tetragonal CGeSi₁₄ (#111) was studied in PBE, where its cell volume per atom equals 19.1 Å^3/atom. Within HSE06, tetragonal PbTiO3 (P4mm) (-3.6% biaxial strain in the (001) plane, other dimensions held) is found to have a computed smallest direct gap of 3.643 eV. tetragonal Zn₃SSe₂ (#119) was studied in PBEsol, where its minimum optical phonon frequency ω_min at the Γ point (imaginary modes negative) equals 61.26 cm^-1. Mn2SbPSe6 (R3) was studied in rVV10, where its electronic density of states near the Fermi level (within about 0.2 eV) equals 0.368 states/eV per atom, its spin polarisation near the Fermi level equals 84.74 % and its largest atomic spin magnetic moment equals 3.758 Bohr magnetons. Within BLYP, Al4NP3 (R3m) (remark: doubtful: it includes the strain energy of another functional's geometry) is found to have a formation enthalpy of -0.86 eV/atom. monoclinic ordered Zr₀.₂₅Ti₀.₇₅Si (#6) was studied in MS2 (remark: doubtful: it includes the strain energy of another functional's geometry), where its formation enthalpy equals -0.71 eV/atom. Within HSE06, Al8AsPSb6 (Amm2) (+1.8% shear strain between [001] and [100]) is found to have a computed band gap Eg of 1.39 eV. Within PET-OMat-S (machine-learned potential), L12 AgAu₃ (#221) is found to have an isotropic aggregate VP of 2.998 km s⁻¹, a transverse wave speed cT in a polycrystalline solid of 1.040 km s⁻¹ and a Debye temperature from elastic constants of 134.6 K. trigonal CoRuCu (#156) was studied in PBEsol (remark: doubtful), where its magnetic moment equals 0.45 μ_B/atom. cubic Pt₃Au (#221) was studied in PBEsol, where its C44 equals 82.36 GPa, its VRH Poisson's ratio equals 0.386, its isotropic aggregate VP equals 4.044 km s⁻¹, its transverse wave speed cT in a polycrystalline solid equals 1.744 km s⁻¹ and its Debye temperature from elastic constants equals 235.4 K. AuCu5Sn6 (P-3m1) (-3% biaxial strain in the (10-10) plane) was studied in PET-OMat-S (machine-learned potential), where its cell volume per atom equals 19.7 Å^3/atom. trigonal Cd₂AsBr (#156) (ε_biax = -0.5% in the (0001) plane) was studied in MACE-MPA-0+D3(BJ) (machine-learned potential), where its cell volume per atom equals 31.1 Å^3/atom. trigonal SnSi₂CGe₂ (#156) was studied in rev-vdW-DF2, where its cell volume per atom equals 18.4 Å^3/atom. Within PBEsol, hexagonal MnBi (#194) (ε_biax = +2.4% in the (0001) plane) is found to have a computed band gap Eg of 0.00 eV. As measured, unstrained MnBi (low-temperature phase, NiAs type, P63/mmc) has a band gap of 0 eV (metallic, no gap). trigonal ordered SnS₁.₈Se₀.₂ (#156) was studied in PBE, where its average electron effective mass equals 0.38 m_0. Within PBE, orthorhombic Mo₃Ru₅ (#25) is found to have a cell volume per atom of 14.5 Å^3/atom. bcc Ba was studied in PET-OMAD-S (machine-learned potential), where its bulk modulus B0 equals 7 GPa. In the lab, Ba (Im-3m) shows a bulk modulus of 9.6 GPa (bcc). hexagonal KSrCO₃F (#187) (uniaxial ε_[0001] = +4.5%, ε⊥ = 0) was studied in HSE06@PBE, where its computed band gap Eg equals 5.81 eV. Measurements on unstrained KSrCO3F (P-6m2) find an optical gap of 6.36 eV (single crystal, UV transmission cut-off wavelength). alpha-Rh₂As was studied in PBEsol, where its electronic density of states near the Fermi level (within about 0.2 eV) equals 0.358 states/eV per atom, its average electron speed at the Fermi level equals 7.800 10⁵ m/s, its Voigt–Reuss–Hill shear modulus equals 76.40 GPa, its Hill-averaged Young's modulus equals 204.7 GPa, its C11 equals 378.0 GPa and its C12 equals 130.8 GPa. Within PBEsol, β-GaN is found to have a static relative permittivity of 10.5. As measured, it has a static permittivity of 9.4 (zincblende, 300 K). Within PBE+D3(BJ), CdSn3O4 (P4mm) is found to have a reciprocal of the direction-averaged inverse hole effective mass of 0.951 m_0. Within r2SCAN+D4, bcc Sb (remark: doubtful) is found to have an energy per atom referenced to the R3̄m structure of 292.4 meV per atom. orthorhombic RbTiSSe (#25) was studied in PBE, where its magnetic moment equals 0.25 μ_B/atom. Within PBEsol, ScV2N2Br (P-6m2) (+4.5% uniaxial strain along [1-100], other dimensions held) is found to have a ⟨dNN⟩ of 2.098 Å, a minimum distance from V to its nearest neighbors of 1.981 Å and a longest V bond length in the first coordination shell of 2.024 Å.